Calculated properties

DFT-r2SCAN run on trigonal Cu13Sc2Ba2 (P3m1, #156) finished: formation enthalpy = -0.08 eV/atom
DFT-r2SCAN run on Ba4Pd11Cd2 (R-3m) finished: formation enthalpy = -0.50 eV/atom
DFT-r2SCAN run on hexagonal GaCuZr (P6_3/mmc, #194) finished: formation enthalpy = -0.49 eV/atom
r2SCAN+rVV10 run on LaAu2 (Imma), no spin finished: formation enthalpy = -0.86 eV/atom
DFT-r2SCAN run on AcAl11SiO17N2 (Cmc21) finished: formation enthalpy = -3.12 eV/atom
DFT-r2SCAN run on cubic Ni4MgDy (F-43m, #216) finished: formation enthalpy = -0.36 eV/atom
DFT-r2SCAN run on tetragonal NaCsO (P4/nmm, #129) finished: formation enthalpy = -1.22 eV/atom
DFT-r2SCAN run on YAuTl (F-43m) finished: formation enthalpy = -0.61 eV/atom
DFT-r2SCAN run on AcNiBC (P4/nmm) finished: formation enthalpy = -0.25 eV/atom
r2SCAN+rVV10 run on suredaite (SnPbS3) finished: formation enthalpy = -0.60 eV/atom
r2SCAN+rVV10 run on CsCuH2S2 (P21/c) finished: formation enthalpy = -0.53 eV/atom
DFT-PBE run on tetragonal Au4Ca3Ba (P4/mmm, #123) finished: formation enthalpy = -0.76 eV/atom
HSE06+D3 run on TaOAt2 (C2/m) finished: formation enthalpy = -1.18 eV/atom
DFT-r2SCAN run on tetragonal CdAg2SiS4 (I-42m, #121) finished: formation enthalpy = -0.56 eV/atom
vdW-DF-cx run on trigonal IrTeI (P3m1, #156) finished: formation enthalpy = -0.11 eV/atom
r2SCAN+rVV10 run on orthorhombic BiSb3Se6 (Pmn2_1, #31) finished: formation enthalpy = -0.32 eV/atom
DFT-r2SCAN run on tetragonal Rb2CF6 (I-42m, #121) finished: formation enthalpy = -2.35 eV/atom
DFT-PBE run on hexagonal Ga2Y (P6/mmm, #191) finished: formation enthalpy = -0.67 eV/atom; vs experiment: formation enthalpy -0.7058 eV/atom (powder, high-temperature direct synthesis calorimetry)
DFT-r2SCAN run on cubic Zn2CuPd (Fm-3m, #225) finished: formation enthalpy = -0.33 eV/atom
r2SCAN+rVV10 run on BaZr2TeS3 (I4/mmm) finished: formation enthalpy = -1.95 eV/atom
DFT-r2SCAN run on AcPtGa (P-62m) finished: formation enthalpy = -1.02 eV/atom
vdW-DF3-opt2 run on tetragonal RhKP (P4/nmm, #129) finished: formation enthalpy = -0.63 eV/atom
r2SCAN+rVV10 run on LuOCl (P4/nmm) finished: formation enthalpy = -3.41 eV/atom; vs experiment: LuOCl (R-3m): formation enthalpy -987.3 kJ/mol, or -3.411 eV/atom (solution calorimetry in 1.000 N HCl)
DFT-r2SCAN run on wurtzite GeSi (P63mc) finished: formation enthalpy = 0.03 eV/atom
r2SCAN+rVV10 run on tetragonal AlSrH4I (P4/n, #85) finished: formation enthalpy = -0.59 eV/atom
r2SCAN+rVV10 run on HfGe2N4 (R-3m), no spin finished: formation enthalpy = -0.73 eV/atom
r2SCAN+rVV10 run on orthorhombic CrHgO4 (Cmcm, #63) finished: formation enthalpy = -1.34 eV/atom
r2SCAN+rVV10 run on CsLa2Th2Ni4 (Immm) finished: formation enthalpy = -0.19 eV/atom
r2SCAN+rVV10 run on cubic RhAgCs2Cl6 (Fm-3m, #225) finished: formation enthalpy = -1.52 eV/atom
DFT-r2SCAN run on EuNiC2 (Amm2) finished: formation enthalpy = -0.28 eV/atom
r2SCAN+rVV10 run on KIrP (P4/nmm) finished: formation enthalpy = -0.60 eV/atom
DFT-r2SCAN run on orthorhombic MgGeN2 (Pna21) finished: formation enthalpy = -0.69 eV/atom